{"formula": "wurtzite GaN", "observed": "volume 11.52 Å³/atom (diffraction)", "xc": "DFT-PBEsol", "cell volume per atom [Å³ per atom]": 11}
{"formula": "FeCuN", "sg": "P4/nmm", "case": "at 4 GPa", "xc": "DFT-PBEsol", "min. optical phonon freq. at Γ (imag. as negative) [1/cm]": 61.62}
{"formula": "CsRb₂InBr₃Cl", "sg": "#6", "case": "ε_biax = -1.6% in the (001) plane", "xc": "DFT-PBEsol", "mean electronic dielectric constant ε∞": 3.117, "static refractive index n(0) averaged over directions": 1.766}
{"formula": "TiHf₂", "sg": "#65", "xc": "DFT-PBEsol", "remark": "without LO-TO splitting", "maximum zone-center phonon frequency (no LO-TO splitting) [1/cm]": 178}